* Zn2Sb (P63/mmc), constrained to the Au2Sb lattice: LDA near-Fermi-level density of states (DOS, window half-width ≈ 0.2 eV) 0.420 states/eV per atom
* ScIn2N3 (P3m1): PBEsol (remark: doubtful) directional harmonic mean hole mass ⟨1/m_h*⟩⁻¹ 0.711 mₑ
* YScIn2N4 (I4/mmm): HSE06 E_form -0.79 eV/atom
* ordered NaBr0.5Cl0.5 (P4/mmm): RPA@r2SCAN mixing enthalpy with respect to Fm-3m NaBr and Fm-3m NaCl 11.33 meV atom⁻¹
* ZnNiO2 (Pmmm): DD-r2SCANH calculated E_g 2.78 eV
* Ga3AlPAs3 (P3m1), -2% biaxial strain in the (0001) plane: HSE06 lattice constant a 3.889 angstrom, c lattice constant 13.18 angstrom, ρ 4.731 g/cm³, average nearest-neighbor distance ⟨d_NN⟩ 2.398 angstrom, shortest bond length from Al to its first coordination sphere 2.410 angstrom, distance from aluminum to the furthest atom in its first coordination sphere 2.461 angstrom
* ZnMn3Te4 (R3m): PBEsol (remark: not the ground state) elastic stiffness constant C44 10.62 GPa, maximum local spin moment 4.435 μB, Voigt-Reuss-Hill Poisson ratio ν_VRH 0.336, aggregate compressional wave velocity V_P 3.084 km s⁻¹, transverse sound velocity v_t of the polycrystalline aggregate 1.533 km s⁻¹, Debye temperature from elastic constants 165.0 K
* Au3VTe4 (P-43m): r2SCAN E_form -0.20 eV/atom
* CaTe (P63/mmc), +1.5% uniaxial strain along [1-100], other dimensions held: HSE06 calculated direct gap E_g,dir 2.917 eV
* YInGaAlSb4 (Pm): r2SCAN+D3(BJ) atomic volume 33.2 Å³/atom
* Ta2NbSn3Se6 (P-62m): r2SCAN maximum zone-centre phonon frequency ω_max of the modelled cell 300.5 cm^-1
* CdBiS2I (C2/m), constrained to the MgBiS2I lattice: r2SCAN lowest zone-centre optic mode frequency (negative when imaginary) 34.79 cm^-1
* Ra2LaSbO6 (R-3), constrained to the Ra2LaBiO6 lattice: PBEsol total (electronic + ionic) dielectric constant 38.0
* Bi2Te3-type In2Te3, +2.4% uniaxial strain parallel to [0001]: LDA atomic volume 29.7 Å³/atom [experiment: unstrained In2Te3 (F-43m): volume 35.18 Å³/atom (diffraction)]
* ordered GaP0.6Sb0.4 (R3m): PET-OMAD-S (machine-learned potential) B_0 65 GPa
* FeNi2Te4 (C2/m): HSE06 (remark: without LO-TO splitting) highest phonon wavenumber at q = 0 (without LO–TO splitting) 236 cm^-1
* Zn2SiGeSe6 (R3): r2SCAN+D3(BJ) atomic volume 21.8 Å³/atom
* AgIn2AsS2 (I-4m2), P = 2 GPa: GW (G₀W₀@HSE06) calculated direct gap E_g,dir 0.993 eV
* Ta2WPtSe8 (P3m1): rVV10 B_0 43 GPa
* BaZnCu2P2 (P-3m1): LDA atomic volume 17.0 Å³/atom
* FeB-type TiSi (Pnma), strained +3.38% in shear between [100] and [010]: r2SCAN calculated E_g 0.00 eV [experiment: unstrained TiSi (Pnma): band gap 0 eV (metallic, no gap)]
* Ca2PtAu (P4/mmm): TM calculated E_g 0.00 eV
* Sr2Ca4GeO8 (I4/mmm): r2SCAN+D3(BJ)-ATM (remark: doubtful: it includes the strain energy of another functional's geometry) E_form -2.89 eV/atom
* 1T-HfSe2 (P-3m1): rev-vdW-DF2 atomic volume 24.8 Å³/atom
* RbLi5O6 (Imm2): r2SCAN (remark: doubtful) electron band mass 0.98 mₑ
* Ca2ScTaO6 (R-3): PBEsol E_form -3.27 eV/atom
* SrZnCdF6 (P312): evGW0@r2SCAN calculated E_g 8.58 eV
* Ca3Sc4O9 (R3): PBEsol B_0 143 GPa
* ScZrIn (P63/mmc): PET-OMat-S (machine-learned potential) E_form -0.31 eV/atom
* MoAs2 (C2/m), initially C2/m: MS0 near-Fermi-level density of states (DOS, window half-width ≈ 0.2 eV) 0.317 states/eV per atom
* BeInAlSe3S (P1): mBEEF E_form -0.87 eV/atom
* tetragonal zircon BiVO4 (I41/amd), +1.6% uniaxial strain along [100]: PBE0 atomic volume 14.4 Å³/atom [experiment: unstrained BiVO4 (I41/amd): volume 14.63 Å³/atom (diffraction)]